First-principles data

- Al4PAs3 [Amm2], +3.6% shear strain between [001] and [010]: GFN1-xTB (tight binding) strain-induced change in total energy 3.588 meV/atom, shearing stress 1.478 GPa
- GeSiN2O [Cm], ε_[010] = -1.5%, uniaxial: PET-OMAD-S+D3(BJ) (machine-learned potential) mean atomic volume 12.4 A^3/atom
- PbO (lead(II) oxide), 2D form, ε_biax = +0.5% in plane: LDA conduction-band effective mass 0.37 m_0
- SnGeSi4N8 [Pm]: GFN1-xTB (tight binding) (remark: without LO-TO splitting) highest optical phonon frequency at Γ 939 cm⁻¹
- Zr3HfO8 [Pmm2], ε_[100] = -1.5%, uniaxial: PBEsol theoretical band gap 4.08 eV
- KFeNiF5 [Imma]: PBE+U net spin moment 0.25 μ_B/atom
- MgZn2O3 [Cm], Cm site ordering, fraction of unlike pairs = 39%: r2SCAN (remark: doubtful: it includes the strain energy of another functional's geometry) ΔE relative to the Cm ordered structure (44% unlike pairs) 0.547 meV/atom
- InGaAl2O6 [R3]: PBE0@PBE theoretical band gap 5.20 eV
- Sn2Ge5C [R3m]: GFN1-xTB (tight binding) (remark: without LO-TO splitting) highest optical phonon frequency at Γ 592 cm⁻¹
- GeSi3O8 [C2/m], +1% (001) biaxial strain, out-of-plane dimension fixed: PBEsol mean nearest-neighbour (NN) spacing 1.790 Å, minimum first-shell distance around O 1.774 Å, maximum distance from O to its first-shell neighbors 1.913 Å
- Zr6CN3 [R3], ε_[0001] = +0.75%, uniaxial: PET-OMAD-S (machine-learned potential) strain-induced change in total energy 0.900 meV/atom, σ_uniaxial (tensile > 0) 2.564 GPa
- LaNbO4 [Cmmm], at 1.5 GPa: PBE harmonic average of the effective mass of holes over crystal directions 1.303 m_0
- CdSnGe2O7 [C2], -2.4% (001) biaxial strain: PBEsol theoretical minimum direct band gap 2.042 eV
- ZrSnS2Se2 [Cm], +2.4% (100) biaxial strain: r2SCAN+D3(BJ) unit cell dimension a 13.48 Å, cell parameter along the b axis 3.817 Å, c 6.690 Å, mass per unit volume 4.705 g/cm3, mean nearest-neighbour (NN) spacing 2.618 Å, minimum first-shell distance around Se 2.689 Å
- TiWO5 [Pmn21]: CHGNet 0.3.0 (machine-learned potential) bulk modulus 146 GPa
- ZrNbTa2Si2 [Amm2], at 6 GPa: PBE mean density of states in a window of roughly ±0.2 eV centred on EF 0.682 states/eV per atom
- rock-salt lead selenide: GW (G0W0@PBE) theoretical minimum direct band gap 0.604 eV [experimental value: smallest direct gap = 0.29 eV (rocksalt, 300 K, direct)]
- SnTe (tin telluride) [Pnma]: vdW-DF-cx mean atomic volume 31.8 A^3/atom [experimental value: SnTe (Fm-3m): volume = 31.11 Å³/atom (diffraction)]
- AlN (aluminum nitride) [P63/mmc]: PET-MAD-S 1.6 (machine-learned potential) mean atomic volume 8.4 A^3/atom [experimental value: AlN (P63mc): volume = 10.43 Å³/atom (diffraction)]
- MoSeTe [P-6m2], -2% biaxial strain in the (0001) plane: rev-vdW-DF2 average of the two in-plane principal stresses (tension taken as positive) -3.929 GPa
- SnSi5C6 [P3m1], ε_[0001] = -3%, uniaxial: HSEsol theoretical band gap 1.54 eV
- Mg4CdZnAs4 [Pm], -1% (100) biaxial strain: HSE06@PBE theoretical minimum direct band gap 1.088 eV
- Sc2AlSb3 [P-6m2]: vdW-DF-cx mean atomic volume 25.1 A^3/atom
- Ba2YMn3O8 [P4/mmm]: PBE+U net spin moment 0.86 μ_B/atom
- MgCdSSe [P3m1], -2.4% (10-10) biaxial strain, out-of-plane dimension fixed: r2SCAN (remark: without LO-TO splitting) highest optical phonon frequency at Γ 337 cm⁻¹
- SnGe2SiO8 [Immm], ε_[001] = +4.5%, uniaxial: SevenNet-0 (machine-learned potential) mean atomic volume 10.4 A^3/atom
- SnCu3O4 [P2/m], pressurized to 1.5 GPa: r2SCAN unit cell dimension a 5.486 Å, cell parameter along the b axis 3.097 Å, c 6.057 Å, mass per unit volume 6.322 g/cm3, mean nearest-neighbour (NN) spacing 1.891 Å, average distance from the Sn site to its 6 nearest neighbors 2.061 Å
- Mn2Fe3Co3 [Pmm2]: r2SCAN mean density of states in a window of roughly ±0.2 eV centred on EF 1.083 states/eV per atom, spin polarization P close to the Fermi level -46.18 %, largest atomic spin magnetic moment 2.890 Bohr magnetons
- Pd2FeCo [Pmm2]: LAK net spin moment 1.40 μ_B/atom
- RuCuAl2 [Amm2], -1% (001) biaxial strain: PBEsol unit cell dimension a 2.997 Å, cell parameter along the b axis 5.894 Å, c 17.64 Å, mass per unit volume 6.989 g/cm3, mean nearest-neighbour (NN) spacing 2.539 Å, minimum first-shell distance around Cu 2.568 Å
- InB2N3 [Cmc21]: PBE0@PBE theoretical band gap 2.75 eV
- fcc ruthenium: PBEsol mean density of states in a window of roughly ±0.2 eV centred on EF 1.049 states/eV per atom, Fermi-surface average of vF 6.948 10⁵ m/s, modulus of rigidity (Hill average) 208.1 GPa, Young's modulus E in the Hill approximation 518.2 GPa, elastic stiffness coefficient c11 523.6 GPa, elastic stiffness coefficient c12 246.8 GPa [experimental value: Ru (hcp, P63/mmc): shear modulus = 173 GPa (298 K, annealed), Young's modulus = 414 GPa (293 K, static)]